Computed values

[AM05] spinel CdGa2O4 (remark: without LO-TO splitting): maximum zone-center phonon frequency (no LO-TO splitting) = 692 1/cm
[GW (G0W0 from PBEsol)] KLaZr2O6 (Imm2): computed smallest direct gap = 5.473 eV
[r2SCAN+SOC] ZnAl2SnBi4 (I-42m): formation energy = 0.1 eV/atom
[DFT-PBEsol] Al3PAsSb (P3m1), +0.8% biaxial strain in the (11-20) plane: lowest q = 0 optical phonon frequency ν_opt (minus sign if imaginary) = 52.45 1/cm, orientation-averaged phonon thermal conductivity at 300 K = 26.50 W m-1 K-1, phonon thermal conductivity perpendicular to the c-axis at 300 K = 30.38 W m-1 K-1, lattice thermal conductivity in the c direction at 300 K = 18.74 W m-1 K-1, isotopically pure lattice thermal conductivity κ_pure at 300 K, averaged over x, y and z = 26.84 W m-1 K-1
[hybrid DFT (HSE06)] ordered Cs1.5K0.5PtH2 (P-4m2): computed energy band gap = 2.5 eV
[OFR2] TiMoGe4 (Cmmm): formation energy = -0.2 eV/atom
[GFN1-xTB (tight binding)] ordered Ga0.5Al0.5P0.5As0.5 (R3m), ε_[0001] = -2%, uniaxial (remark: without LO-TO splitting): maximum zone-center phonon frequency (no LO-TO splitting) = 403 1/cm
[DFT (r2SCAN)] HfTiMo2 (P4/mmm): electronic density of states near the Fermi level (within about 0.2 eV) = 1.581 states/eV per atom, mean Fermi velocity ⟨vF⟩ = 3.832 10⁵ m/s, orientationally averaged unscreened plasma frequency = 7.043 eV, in-plane Drude plasma frequency = 7.001 eV, free-carrier plasma energy in the c direction = 7.124 eV, orientation-averaged ρλ product = 4.979 10⁻¹⁶ Ω m²
[CHGNet 0.3.0 (machine-learned potential)] MnRh (Pm-3m), +2.4% biaxial strain in the (110) plane: lowest q = 0 optical phonon frequency ν_opt (minus sign if imaginary) = 79.70 1/cm
[DFT (r2SCAN)] WIn2SbO8 (Cmmm): unit-cell edge length a = 6.697 Å, b lattice parameter = 6.903 Å, cell parameter along the c axis = 6.407 Å, theoretical density = 7.436 g/cm^3, average nearest-neighbour interatomic distance = 1.983 Å
[SevenNet-l3i5 (machine-learned potential)] ordered LuTe0.5S0.5 (R-3m): G_Hill = 34.57 GPa, Young's modulus (Voigt–Reuss–Hill average) = 90.20 GPa, C11 = 120.5 GPa, C12 = 46.87 GPa, C13 = 59.14 GPa, C33 = 122.2 GPa
[DFT-PBEsol] CuGaAl (P4/nmm) (remark: without LO-TO splitting): maximum zone-center phonon frequency (no LO-TO splitting) = 308 1/cm
[hybrid DFT (HSE06)] ordered In0.75Al0.25P (R3m), shear strain of +2.25% between the [11-20] and [0001] directions: computed energy band gap = 1.9 eV; vs experimental value: In0.75Al0.25P (alloy, P63mc): band gap = 2.05 eV (nanostructure, 300 K, cathodoluminescence)
[DFT-PBEsol] Sn2Si7C (R3m), (0001) plane strained biaxially by +1.5% (remark: without LO-TO splitting): maximum zone-center phonon frequency (no LO-TO splitting) = 715 1/cm
[r2SCAN+D4] K2NiF4-type Ca2SiO4 (I4/mmm), +1.6% uniaxial strain along [110]: strain energy per atom = 2.525 meV/atom, uniaxial tensile stress (negative in compression) = 4.740 GPa
[vdW-DF2] ZrTa3Al2C2 (P3m1): average volume per atom = 16 A^3/atom